Computed values

- HgMnSeTe (P3m1, #156): PBE0 net magnetic moment μ 1.25 Bohr magnetons per atom
- cubic MoO3: DFT-LDA incompressibility 238 GPa
- TiSiC2 (P3m1), P3m1 order with 12% unlike pairs: HSE theoretical energy gap 1.34 eV
- Pb3NiTe4 (R3m, #160): rev-vdW-DF2 ρ 7.947 g/cm3, average nearest-neighbor distance ⟨d_NN⟩ 2.906 Å, lattice parameter along the a axis 4.208 Å, c-axis lattice parameter 48.68 Å, mean distance between the lead site and the 6 closest atoms 3.256 Å
- HfSnO4 (F-43m, #216): PET-OMAD-S+D3(BJ) (machine-learned potential) V/N 29.1 A^3/atom
- Li4Fe3NiO8 (R-3m, #166), (0001) plane strained biaxially by -3.6%, remaining dimensions unchanged: PET-OMat-S (machine-learned potential) strain energy 21.12 meV per atom, mean in-plane stress σ_∥ (positive = tensile) -6.952 GPa
- CaN2 (I4/mmm, #139): rev-vdW-DF2 softest optical mode frequency at q = 0 (negative if unstable) 277.1 cm^-1
- ZrSnSe4, sheet: DFT-LDA formation energy -0.72 eV/atom
- S2MoO9 (P-3m1, #164): MACE-MPA-0 (machine-learned potential) Hill shear modulus 118.7 GPa, Young's modulus E in the Hill approximation 281.3 GPa, elastic stiffness coefficient c11 312.9 GPa, elastic stiffness coefficient c12 68.91 GPa, elastic stiffness coefficient c13 80.46 GPa, elastic stiffness coefficient c33 258.8 GPa
- MgCd3Zn2O6 (P3m1, #156), ordering with P3m1 symmetry, 0% of pairs unlike: GGA-PBE total energy with respect to the P3m1 configuration with 25% unlike-atom pairs -1.292 meV per atom
- Ag11CuSn4 (Amm2, #38), biaxial ε_∥ = +1.6%, (001) plane: GGA-PBE lattice parameter along the a axis 4.876 Å, unit-cell edge length b 12.23 Å, c-axis lattice parameter 10.33 Å, ρ 9.305 g/cm3, average nearest-neighbor distance ⟨d_NN⟩ 2.941 Å, min. Sn–1NN distance 2.936 Å
- SnReS2Se2 (P3m1, #156): PBE+D3(BJ) ρ 7.002 g/cm3, average nearest-neighbor distance ⟨d_NN⟩ 2.543 Å, lattice parameter along the a axis 3.485 Å, c-axis lattice parameter 11.88 Å, mean distance between the tin site and the 6 closest atoms 2.638 Å
- B2 RuSi: GGA-PBEsol ρ 8.712 g/cm3, average nearest-neighbor distance ⟨d_NN⟩ 2.519 Å, lattice parameter along the a axis 2.909 Å, mean distance between the ruthenium site and the 8 closest atoms 2.519 Å; vs observed: density 8.5 g/cm³ (β, B2), a = 2.9 Å (α, CsCl type)
- ordered Mg0.75Zn0.25O (C2/m, #12), biaxial ε_∥ = +1.5%, (001) plane: rigid-ion Morse (force field) strain energy 4.270 meV per atom, mean in-plane stress σ_∥ (positive = tensile) 4.707 GPa
- Ti2HfO5 (Cm): GGA-PBE (remark: doubtful: it includes the strain energy of another functional's geometry) formation energy -3.05 eV/atom
- Sr2FeNiO6 (P4/mmm): AM05 (remark: doubtful) net magnetic moment μ 0.43 Bohr magnetons per atom; vs observed: SrFe0.5Ni0.5O3 (alloy, Pm-3m): saturation moment per atom 0.36 μB (5 K, SQUID magnetometry)
- Li2NiMn3O8 (R-3m, #166), biaxial ε_∥ = -0.5%, (0001) plane: GGA-PBE (remark: not the ground state) lattice parameter along the a axis 5.742 Å, c-axis lattice parameter 14.55 Å, ρ 4.380 g/cm3, average nearest-neighbor distance ⟨d_NN⟩ 1.926 Å, min. Mn–1NN distance 1.907 Å, largest Mn–ligand distance in the first coordination shell 1.947 Å
- Mn3Al (I4/mmm, #139): GGA-PBE net magnetic moment μ 0.35 Bohr magnetons per atom
- ordered Zr0.5Ti0.5Ge0.5Si1.5 (C2, #5), biaxial ε_∥ = -1%, (001) plane: PET-OMat-S (machine-learned potential) V/N 15.7 A^3/atom
- NaBiTe2 (I41/amd, #141), +4.5% shear deformation between [110] and [001]: GGA-PBEsol (remark: doubtful: the cells may differ in a second way, such as a distortion that only some of them made, so their differences needn't come from the stated change) strain energy 1.328 meV per atom, shear stress τ 0.388 GPa
- ordered Hf0.5Zr0.5O2 (Cmmm, #65): GGA-PBE relative energy vs. the Pc polymorph 23.91 meV per atom
- ordered Zr0.5Ti0.5N (Cmmm, #65), biaxial ε_∥ = +1%, (010) plane: GGA-PBEsol density of states N(E) averaged over approximately E_F ± 0.4 eV 0.388 states/eV per atom, strain energy 3.384 meV per atom, mean in-plane stress σ_∥ (positive = tensile) 5.226 GPa
- wurtzite InAs, (0001) plane strained biaxially by +2%, remaining dimensions unchanged: GFN1-xTB (tight binding) softest optical mode frequency at q = 0 (negative if unstable) 24.65 cm^-1
- ZrSiO4 (Cmmm, #65), at the lattice parameters of TiSiO4: GW (G0W0 from PBE) theoretical energy gap 3.06 eV; vs observed: unstrained ZrSiO4 (body-centred tetragonal, I41/amd): band gap 6.5 eV (approximate)